First-principles data

crystal, space group, system, method, remark, result, measured
tetragonal ordered WSeI0.5Br0.5, #115, -, HSE06+D3, -, theoretical Eg^dir 1.86 eV; crystal density 9.31 g cm⁻³; formation energy ΔEcp relative to the most competing phases 52 meV per atom, -
rhombohedral RbScTe2, #166, -, r²SCAN+rVV10, -, formation energy per atom -1.47 eV per atom, -
orthorhombic Ca2SiO4, #70, -, r2SCAN meta-GGA, -, volume per atom 13.1 Å³ per atom, Ca2SiO4 (P21/c): volume 12.38 Å³/atom (diffraction)
monoclinic W2As3, #12, -, r2SCAN meta-GGA, -, crystal density 11.26 g cm⁻³; formation energy ΔEcp relative to the most competing phases -40 meV per atom; crystal binding energy relative to isolated atoms 5.01 eV per atom; density of states at the Fermi level 0.33 per eV per atom, -
monoclinic Sm2Bi4O9, #3, -, r2SCAN meta-GGA, -, crystal density 8.84 g cm⁻³; formation energy ΔEcp relative to the most competing phases 26 meV per atom, -
tetragonal RbIrGe, #129, -, DFT (PBE), -, magnetization M 0.00 μB/atom, -
20 µm thick 3C-BAs layer doped at 2 × 10¹⁵ cm⁻³, -, -, VASP (PBE), -, V_(BR) 391 V; critical field Ec 0.531 MV/cm; E(αn = 10⁴ cm⁻¹) 0.742 MV/cm; electron drift speed at breakdown 1.25 10⁷ cm/s, -
cubic Hg3TeO6, #206, Na_Hg, "r²SCAN, against HSE06's band edges", -, depth of the defect's deepest level from the nearer band edge 0.87 eV; dopant acceptor ionization energy EA − EV 0.87 eV, -
monoclinic VReO6, #5, -, r²SCAN+rVV10, -, volume per atom 12.3 Å³ per atom, -
TlHfSe2, R-3m, (0001) surface, r²SCAN+rVV10, -, specific surface energy 0.32 J m⁻², -
rhombohedral LiCuNb2S4, #166, -, r2SCAN meta-GGA, -, formation energy per atom -1.21 eV per atom, -
tetragonal Rh2GaTe, #129, -, DFT (PBE), -, volume per atom 19.8 Å³ per atom, -
monoclinic LiSr2IO6, #12, -, HSE06 hybrid DFT, -, theoretical energy gap 4.69 eV, -
tetragonal Y4Ni2CdSn, #140, -, r2SCAN meta-GGA, -, crystal density 6.04 g cm⁻³; crystal binding energy relative to isolated atoms 4.29 eV per atom, -
trigonal InGaS3, #164, -, r²SCAN+rVV10, -, crystal density 4.17 g cm⁻³; formation energy ΔEcp relative to the most competing phases 36 meV per atom; crystal binding energy relative to isolated atoms 3.75 eV per atom, -
delafossite TmAgO2, -, -, r2SCAN meta-GGA, 4f levels left out, theoretical Eg^dir 3.54 eV, -
RhOF, P213, -, r2SCAN meta-GGA, -, modulus of rigidity 103 GPa; elastic modulus 266 GPa, -
tetragonal Ir2AgZn2B2, #139, -, r2SCAN meta-GGA, -, formation energy per atom -0.25 eV per atom, -
(331)-oriented cubic LiNiIn2 surface, #225, without spin polarization, r²SCAN+rVV10, -, specific surface energy 1.05 J m⁻², -
"WS2 grown in a hydrogen ambient (10^−3.5 bar, 800 °C, anion share 0.7) with Ta at a doping level of 10^19.25 cm⁻³ and given a post-growth anneal at 425 °C", -, -, our DFT code (r²SCAN), "hydrogen from H2 or its compound with the anion, whichever gives it the lower chemical potential; an upper limit", log10 of the compensating charge density in e/cm³ 12, -
(100)-oriented monoclinic Rh2SnSbP2 surface, #4, -, RPBE, -, adsorption energy of atomic carbon at the GGA-RPBE level 3.77 eV; *CH3 adsorption energy ΔE from RPBE 0.51 eV; RPBE-calculated ΔE_ads(C) − ΔE_ads(CH3) 3.26 eV, -
tetragonal ThNTe, #139, -, r²SCAN+rVV10, -, volume per atom 24.8 Å³ per atom, -
SmRh6As4, P-6m2, -, r2SCAN meta-GGA, -, volume per atom 15.7 Å³ per atom, -
ThURhPt3, P-4m2, -, r2SCAN meta-GGA, -, volume per atom 20.0 Å³ per atom, -